Simulation summary

HSE06 gives the (1 0 0) face of AlAg2BO4 (I-4, no. 82) (9.6 Å thick layer) a theoretical lowest direct band-gap energy E_dir of 2.661 eV.
LDA predicts that the (100) surface of CuSn2GaO4 (C2/m) (11.3 Å film) has a theoretical lowest direct band-gap energy E_dir of 1.589 eV.
HSE06 gives La2NSeF (C2/m, no. 12) a theoretical lowest direct band-gap energy E_dir of 3.267 eV.
LDA predicts that a slab cut parallel to the (10-10) plane of magnesium scandium tin oxide (MgSc2SnO6) (with a thickness of about 9 Å, orientation given in the ordered crystal's own axes) has a theoretical lowest direct band-gap energy E_dir of 1.293 eV.
AM05 gives the (1 1 0) face of barium palladium sulfide (BaPdS2) (Cmcm, no. 63) (5.7 Å thick layer) a theoretical lowest direct band-gap energy E_dir of 0.853 eV.
PBEsol predicts that an isolated sheet of SiTe2 (P21/c, no. 14) (1 monolayer) has a theoretical lowest direct band-gap energy E_dir of 1.507 eV.
LDA predicts that silver tungsten selenide (Ag2WSe4) (I-42m, no. 121) has a theoretical lowest direct band-gap energy E_dir of 1.379 eV.
sX-LDA predicts that an isolated sheet of tin oxide (Sn2O3) (R-3, no. 148) (1 monolayer) has a theoretical lowest direct band-gap energy E_dir of 3.864 eV.
HISS+SOC predicts that the (11-20) face of strontium indium tin oxide (SrIn2SnO6) (R-3, no. 148) (11.1 Å thick layer) has a theoretical lowest direct band-gap energy E_dir of 4.067 eV.
r2SCAN gives tin zinc telluride (SnZnTe2) (P63mc, no. 186) a theoretical lowest direct band-gap energy E_dir of 0.680 eV.
PBEsol predicts that NbRb2O3F (I4mm, no. 107) has a theoretical lowest direct band-gap energy E_dir of 2.491 eV.
HSE06 gives the (1 0 0) face of Cu2MgGeSe4 (I-42m, no. 121) (5.7 Å thick layer) a theoretical lowest direct band-gap energy E_dir of 2.966 eV.
SOGGA predicts that the (10-10) face of Zn2BeSTe2 (P63mc, no. 186) (6.9 Å thick layer) has a theoretical lowest direct band-gap energy E_dir of 1.488 eV.
PBEsol predicts that the (0 1 0) face of cadmium zinc sulfide (CdZn3S4) (Pmn21, no. 31) (13.4 Å thick layer) has a theoretical lowest direct band-gap energy E_dir of 1.550 eV. Experimentally, Cd0.25Zn0.75S (alloy, P63mc) has a band gap of 3.2 eV (film, optical absorption).
HSE12 predicts that Si2Te2I (P-1, no. 2) (remark: doubtful: the cells may differ in a second way, such as a distortion that only some of them made, so their differences needn't come from the stated change) has a theoretical lowest direct band-gap energy E_dir of 2.748 eV.
HSE06 predicts that the (100) surface of AlTiTaO6 (P42nm) (6.9 Å film) has a theoretical lowest direct band-gap energy E_dir of 4.257 eV.
HSE06 predicts that the (1 0 0) face of tin germanide (SnGe3) (C2, no. 5) (16.7 Å thick hydrogen-passivated film) has a theoretical lowest direct band-gap energy E_dir of 0.990 eV.
HISS+SOC predicts that the (0 0 1) face of PbCuAsO4 (P-1, no. 2) (15.0 Å thick layer) has a theoretical lowest direct band-gap energy E_dir of 3.087 eV.
PBE0@PBE predicts that strontium hafnium tin oxide (Sr2HfSnO6) (I4/m, no. 87) has a theoretical lowest direct band-gap energy E_dir of 6.685 eV.
HSE12s predicts that the (1 0 0) face of magnesium mercury zinc sulfide (MgHgZnS3) (Imm2, no. 44) (7.9 Å thick layer) has a theoretical lowest direct band-gap energy E_dir of 2.574 eV.
PBEsol predicts that the (0 0 1) face of rubidium cadmium oxide (Rb2CdO2) (Pbcn, no. 60) (12.6 Å thick layer) has a theoretical lowest direct band-gap energy E_dir of 1.315 eV.
HSE06 predicts that the (11-20) surface of MgCdZn2Te4 (P3m1) (4.4 Å film) has a theoretical lowest direct band-gap energy E_dir of 3.410 eV.
HISS gives the (1 1 0) face of strontium tin sulfide (Sr2SnS3) (C2/c, no. 15) (10.8 Å thick layer) a theoretical lowest direct band-gap energy E_dir of 2.932 eV.
v2-sregTM gives the (0 1 0) face of strontium tungsten oxide (SrW2O6) (C2/m, no. 12) (4.4 Å thick layer) a theoretical lowest direct band-gap energy E_dir of 2.807 eV.
PBEsol predicts that a sheet of CuC2NH2Br (P-1) (1 layer) has a theoretical lowest direct band-gap energy E_dir of 0.921 eV.
PBEsol gives AlZrTaO6 (P42nm) a theoretical lowest direct band-gap energy E_dir of 2.775 eV.
PBEsol+D3(BJ) gives a sheet of Ag2TeCl6 (R-3) (2 layers) a theoretical lowest direct band-gap energy E_dir of 2.043 eV.
TASK predicts that the (100) surface of GaAl4N5 (I-4) (13.9 Å film) has a theoretical lowest direct band-gap energy E_dir of 2.001 eV.
r2SCAN gives Rb2Te5 (C2/m) a theoretical lowest direct band-gap energy E_dir of 0.840 eV.
HSE06+D3 gives a sheet of ZrS2 (R-3m) (3 layers) a theoretical lowest direct band-gap energy E_dir of 2.585 eV.
GW (G0W0 from PBEsol) gives the (1 0 0) face of In5Cl3I2 (C2/m, no. 12) (6.3 Å thick layer) a theoretical lowest direct band-gap energy E_dir of 3.676 eV.
HSE06 predicts that the (010) surface of Rb3LuF6 (C2/m) (13.1 Å film) has a theoretical lowest direct band-gap energy E_dir of 7.302 eV.